DFT results

CCSD(T)//ωB97X-D3(BJ) gives gaseous Sn(NH2)4 (name: tetraamidotin) (remark: not checked against measurements) a vertical IP of 9.22 eV, an adiabatic ionization energy (AIE) of 8.48 eV, an adiabatic electron affinity Eea of 0.04 eV and a VDE (anion) of 1.35 eV.
PBE0-D3(BJ)//ωB97X-D3(BJ) predicts that the gas-phase dissociative ionization e⁻ + ReO2(NMe2) → ReO2⁺ + NMe2 + 2 e⁻ (remark: not checked against measurements; a ground state's spin is unsure) has a thermochemical onset at 0 K of 13.62 eV.
r²SCAN predicts that an In atom (bonded to 5 O and 1 H; to 6 O without the defect; 2.00 Å from the defect) at interstitial H (charge -1; as H on metal; nearest metals In at 1.9 Å, In at 2.0 Å, Ga at 2.6 Å, Ga at 3.1 Å and In at 3.1 Å) in amorphous In-Ga-Zn oxide (In:Ga:Zn = 2:2:1) (remark: such values missed their lab check, which had only other elements; a learned potential made the glass; usually not the lowest form at this charge) has a C_Q(¹¹⁵In) of -197 MHz and an EFG tensor asymmetry of 0.19.
r²SCAN gives interstitial O next to interstitial O in monoclinic ZrO2 in P21/c (charge +2) (remark: such values missed their lab check) an initial-state chemical shift of the oxygen 1s binding energy, referenced to the perfect lattice, for the atom with the higher value of 2 distinct kinds lying 2.9 Å from the centre of the defect of 2.90 eV, an O 1s binding energy shift from the defect-free crystal in the initial-state approximation, for one atom 3.0 Å from the defect centre (lower value of 2 site types at this distance) of 0.28 eV, an initial-state chemical shift of the oxygen 1s binding energy, referenced to the perfect lattice, for the atom with the higher value of 2 distinct kinds lying 3.0 Å from the centre of the defect of 0.40 eV, an O 1s binding energy shift relative to defect-free bulk in the initial-state approximation (single atom 3.9 Å from the defect centre) of 0.25 eV, an O 1s binding energy shift from the defect-free crystal in the initial-state approximation, for one atom 4.0 Å from the defect centre (lower value of 2 site types at this distance) of 0.20 eV and an initial-state chemical shift of the oxygen 1s binding energy, referenced to the perfect lattice, for the atom with the higher value of 2 distinct kinds lying 4.0 Å from the centre of the defect of 0.39 eV.
r²SCAN+rVV10 predicts that H2S on a GaAs(110) slab terminated by one OH per top Ga atom and one H per top As atom (non-dissociative adsorption, θ = 0.74 nm⁻²) (remark: the surface is metastable, as it has a lower form; at best metastable, as a reacted form is lower in r2SCAN+rVV10) has a shortest H···O hydrogen-bond distance (adsorbate S-H donor) of 1.86 Å and a largest change in sulfur-hydrogen bond length on adsorption of 0.028 Å.
r²SCAN+rVV10 predicts that RP-phase Ca4Hf3O10 (sp. gr. P21/c, zero external stress, indexed on the ideal Ruddlesden-Popper cell, b ≥ a) (remark: this method missed its lab check; the Ruddlesden-Popper cell can't hold tilts that may lower it) has a soft phonon frequency for polarization along a of 182 cm-1, a soft TO mode frequency for E ∥ b of 182 cm-1, a soft phonon frequency for polarization along c of 183 cm-1, a relative weight of the soft mode in the phonon part of the permittivity (E ∥ a) of 0.15, a proportion of the ionic dielectric response along b arising from the soft phonon of 0.15 and a c-axis soft-mode contribution normalized to the c-axis ionic dielectric constant of 0.24.
rev-vdW-DF2 gives the dissociation of adsorbed Mo(C6H6)(NH3) into adsorbed Mo(C6H6)(NH2) and H on Mo/N-terminated β-Mo2N(001) (remark: this method puts whole depositions too far uphill; close to its periodic image, so may depend on the cell's size) a reaction energy with each species adsorbed separately of -0.67 eV.
RPBE//rev-vdW-DF2 gives the reaction cyclo[CH(Si)CHCHCHCH]* → (Cp)* + Si* on Si-terminated IrSi(011) (axes b < a < c) (remark: not checked against measurements) a reaction energy with each species adsorbed separately of 0.03 eV.
HSE06 (partly with r²SCAN force constants) + T-matrix and Boltzmann transport gives B_P in cubic indium phosphide in F-43m (defects of charge -2 at 1×10²⁰ cm⁻³, 300 K, single-mode relaxation time approximation, no scattering by free electrons or holes) (remark: the same calculation in r2SCAN missed its lab check on dopants that give free carriers; the defect's scattering is probably a little low) a 50% accumulation frequency of the lattice thermal conductivity of 1.4 THz and a phonon mean free path Λ corresponding to a normalized cumulative thermal conductivity of 50% of 770 nm.
r²SCAN gives F on O's site in amorphous InGaZnO4 (at an O site originally bonded to Ga at 2.02 Å, In at 2.11 Å, In at 2.16 Å, In at 2.29 Å) (remark: a learned potential made the glass; not checked against measurements; one site in one model; in a larger cell the conduction band may take its electrons) a (+/-) CTL below the CBM of -1.60 eV.
RPBE//r²SCAN+rVV10 predicts that the etch step (*O)3SiH + HF(g) + HF(g) → (*O)3SiF + HF(g) + H2(g) (HF replacing H, with a second HF as the proton's relay) on α-cristobalite SiO2(101) with 4.9 Si-H per nm² (1.63 nm² surface cell) (remark: not checked against measurements) has a total adsorption energy of the two co-adsorbed reactants (negative for exothermic adsorption) of -0.26 eV, an overall reaction energy (isolated reactants to isolated products) of -1.24 eV, an energy of the adsorbed products relative to the separated reactants of -1.29 eV and an energy change on desorption of both gaseous product molecules of 0.05 eV.
r²SCAN+rVV10 gives the etch step (*O)2(*SiH)SiH + HCl(g) → (*O)(*SiH)SiHCl + *OH (HCl breaking the Si-O back bond; O inserted in two of its back bonds) on Si(100)-2×1 with the dangling bond of every dimer atom saturated by one H (1.18 nm² surface cell) (remark: not checked against measurements) an adsorption energy of the pre-reaction complex (negative if exothermic) of -0.28 eV and a product energy relative to the separated reactants of -0.18 eV.
GGA-PBEsol gives perovskite SrTiO3 with 1 La for Sr and 1 Al for Ti in 4 formula units (lowest arrangement found, (110) film at 0% biaxial strain, space group P1, pseudocubic axes a ≤ b) (remark: the same calculation in r2SCAN+rVV10 missed its lab check; for one orientation of the dopants; the cell is polar, so this may be a frozen ferroelectric's response; r2SCAN+rVV10 missed a lab check of how strain shifts anatase's soft mode; omits the quantum motion that keeps real SrTiO3 non-polar) a soft phonon frequency for polarization along a of 90 cm-1, a soft TO mode frequency for E ∥ b of 96 cm-1, a soft phonon frequency for polarization along c of 146 cm-1, a relative weight of the soft mode in the phonon part of the permittivity (E ∥ a) of 0.25, a proportion of the ionic dielectric response along b arising from the soft phonon of 0.62 and a c-axis soft-mode contribution normalized to the c-axis ionic dielectric constant of 0.14.
PBEsol ΔSCF on r²SCAN+rVV10 geometries predicts that a surface O atom (bonded to 2 Hf, and to Hf of the adsorbate; 0.7 Å below the adsorbate-free surface's top heavy atom; one of 2 alike) beside the adsorbed product of the step O-H* + O-HfI3* → (O)2HfI2* + HI (earlier: HfI4 binds at O-H and loses I as HI) on hydroxylated m-HfO2(-111) slab with 2.3 singly coordinated and 2.3 bridge-bonded OH groups per nm² of surface (adsorbed at a surface density of 0.76 × 10¹⁴ per cm²) (remark: its lab check passed, but had no case like this; the product may have lower forms) has an O 1s binding energy (referenced to the vacuum level of the adsorbate-free surface, calibrated to one measured line) of 535.34 eV and an O 1s core-level shift with respect to the substrate line of -0.01 eV.
PBE0-D3(BJ)//ωB97X-D3(BJ) gives the gas-phase ion-pair formation e⁻ + MoF5(NHtBu) → MoF5⁻ + NHtBu⁺ (rearranged) + e⁻ (remark: not checked against measurements) a thermochemical onset at 0 K of 3.87 eV.
r²SCAN + Boltzmann transport predicts that Cu3Sn in P63/mmc (remark: this method missed its lab check) has an electron-phonon resistivity at 295 K along [100] of 7.56 uOhm cm, an electrical resistivity due to phonon scattering at 295 K, current along c of 6.35 uOhm cm and an average electrical resistivity over crystal directions at 295 K, phonon scattering only of 7.10 uOhm cm.
PBE0-D3(BJ) predicts that gaseous TeCl(SMe) has a dipole moment of the molecule, μ of 2.53 D, an E_HOMO of -6.54 eV, a calculated H-L gap of 4.24 eV, a ZPE correction to the electronic energy of 105.2 kJ/mol, a S⦵(298 K) of 358 J/(mol K) and a harmonic wavenumber of the most intense infrared absorption of 349 cm-1.
HSE predicts that a vacancy of N in wurtzite AlN in P63mc (charge +2, spin 1/2, about C3v symmetry, nucleus: N with 4 Al at 1.84 to 1.91 Å, 1.84 Å from the atom with the most spin, mean of 3 alike) has an isotropic ¹⁴N hfcc of 5.25 MHz, a ¹⁴N dipolar HFCC A_dip (A∥ = A_iso + 2A_dip) of 1.68 MHz, a quadrupolar coupling constant CQ for nitrogen-14 of 0.46 MHz, an asymmetry parameter of the electric-field-gradient (EFG) tensor of 0.17, a Voronoi atomic spin population ρ of 0.031 electrons and an integrated s spin density inside the atomic PAW sphere of 0.002 electrons.
RPBE on rescaled rev-vdW-DF2 geometries predicts that one Ru atom filling a single Co vacancy 4.1 Å beneath the Al/Co-terminated (110) facet of CoAl (remark: the same calculation in rev-vdW-DF2 missed its lab check on pure metals) has an E_sub (Ru from Ru(s), Co to FM Co(s)) of -0.17 eV.
HSE gives N on O's site in amorphous In-Zn oxide (In:Zn = 2:1) (remark: a learned potential made the glass; not checked against measurements, and a related check on crystals missed; the sites that gave a value needn't be typical) a std. dev. of ΔEr among sites (O vacancy filling, reactant ½N2, charge state 0 to -1, Fermi level at the CB minimum) of 0.60 eV.
optB88-vdW//rev-vdW-DF2 gives SiICH2CHCH2 adsorbed on Co/Si-terminated CoSi(100) (remark: the same calculation in rev-vdW-DF2 missed its lab check) a formation energy relative to CH4(g), SiH4(g), HI(g) and H2(g) of -0.25 eV.
ωB97X-D3(BJ) predicts that gaseous RhF4⁺ (singlet, cation of: rhodium tetrafluoride) (remark: a ground state's spin is unsure) has a Hirshfeld charge q(Rh) of 1.22 e and a partial charge per F atom (Hirshfeld) of -0.05 e.
HSE06 on r²SCAN geometries predicts that an O atom (bonded to 2 In, 1 Ga and 1 Zn; to 2 In and 1 Ga without the defect; 3.25 Å from the defect) at interstitial H (charge -1; as a hydroxyl; nearest metals In at 2.5 Å, Zn at 2.6 Å, Ga at 2.6 Å, In at 2.6 Å and In at 3.0 Å) in amorphous In-Ga-Zn-O (In:Ga:Zn = 2:1:1) (remark: such values missed their lab check; a learned potential made the glass; it may ionize in a larger cell; metals trap two of the electrons, and in HSE06 such forms are almost never as stable as charge +1; includes a lasting rearrangement of the glass) has a ¹⁷O quadrupole coupling C_Q (eQV_zz/h) of -1.79 MHz.
HISS predicts that interstitial O in amorphous In-Ga-O with an In/Ga atomic ratio of 2/1 (site hosting a peroxide anion at net defect charge 0, cation–O distances 1.90 Å (Ga) and 2.28 Å (In) for one atom, 1.89 Å (Ga) and 2.48 Å (In) for the other) (remark: a learned potential made the glass; not checked against measurements, and a related check on crystals missed; a single hole may be bound too weakly; one site in one model; a lower form of another sort isn't counted) has an effective U of the defect of -1.27 eV.
BEEF-vdW on rev-vdW-DF2 geometries predicts that an ordered monolayer of the phosphonic acid C8H19O3P (R-PO(OH)2 → RPO3H* + ½ H2, R = octyl) on unmodified cobalt (0001) (remark: not checked against measurements; a small difference, which magnifies errors) has an incremental reaction energy per added molecule (3.17 → 3.81 nm⁻², negative if exothermic) of -0.8 eV and an incremental reaction energy per added molecule (3.81 → 4.76 nm⁻², negative if exothermic) of -2.6 eV.
ωB97M-V/C-PCM//B3LYP-D4 predicts that the aqueous cleavage of the Si-O bond of SiH(OH)2-OSiH3 (a cluster model of hydrogen silsesquioxane) by acid hydrolysis with H3O⁺ (associative attack at 1 molar etchant, with 3 more water molecules included explicitly) (remark: this method missed its lab check; probably too high, as the hydronium must stay beside the bond) has a Gibbs free energy barrier at 25 °C (largest rise from the reactants or any preceding minimum) of 82.6 kJ/mol and a log10 of the pseudo-first-order Eyring rate constant per bond in s⁻¹ at 25 °C and 1 mol/L etchant of -1.7.
harmonic transition-state theory on optB88-vdW//rev-vdW-DF2 predicts that the reaction AlH3(N(CH3)3)* → AlH3* + N(CH3)3* on Al/Ni-terminated NiAl(110) precovered with 6.4 Cl per nm² (0.94 nm² cell) (remark: the same calculation in rev-vdW-DF2 missed its lab check on clean surfaces' barriers; the search may have missed a lower arrangement of the layer; only an estimate, as no saddle converged; may be too fast, as any rise to the separated fragments isn't counted) has a log10 of the probability of reaction per impinging gas molecule at 300 °C, provided the layer does not block it of 0.0.
RPBE gives pseudomorphic Ir on Ru(0001) (remark: the same calculation in r2SCAN+rVV10 missed its lab check on wetting) an energy cost per film atom of growing monolayer 1 from strain-free bulk metal (negative when wetting is favoured) of -0.28 eV, a differential formation energy per atom of monolayer 2 (reference: unstrained bulk metal) of 0.09 eV, a differential formation energy per atom of monolayer 3 (reference: unstrained bulk metal) of 0.03 eV, a Δγ = (EML/sub − E_sub − N E_bulk)/A of -0.69 J m⁻², a cohesive energy per atom of the first monolayer on the substrate, including film–substrate bonding, vs. free atoms (positive = bound) of 6.81 eV and a ΔE_bury per atom (first ML beneath one substrate layer) of 0.30 eV.
r²SCAN predicts that an In atom (bonded to 4 O; to 5 O without the defect; 2.64 Å from the defect) at an O vacancy (charge 0; the missing O was bonded to 2 In and 1 Ga; nearest metals Ga at 1.6 Å, In at 1.9 Å, In at 2.6 Å, In at 3.5 Å and In at 3.7 Å) in amorphous In-Ga-Zn-O (In:Ga:Zn = 3:1:1) (remark: such values missed their lab check, which had only other elements; a learned potential made the glass; it may ionize in a larger cell) has a C_Q(¹¹⁵In) of 390 MHz and an EFG tensor asymmetry of 0.29.
detailed balance with unit sticking on RPBE//rev-vdW-DF2 predicts that AlF2I surface species on an Al3Ti(110) slab with aluminum termination (remark: the same calculation in rev-vdW-DF2 missed its lab check on binding energies) has a lg(k_des/s⁻¹) at T = 200 °C of 2.0, a lg(k_des/s⁻¹) at T = 300 °C of 4.7 and a lg(k_des/s⁻¹) at T = 400 °C of 6.5.
r²SCAN-D4//PBE0-D3(BJ) predicts that the gas-phase reaction Hf(SiMe3)(NMe2)3 → Hf(NMe2)3 + SiMe3 (remark: not checked against measurements) has a bond dissociation enthalpy, ΔH_298 of 260.5 kJ/mol.
Experimentally, Ag3In (Pm-3m) has a = 4.144 Å (diffraction). r²SCAN predicts that alpha′-Ag3In in Pm-3m has an a of 4.188 Å.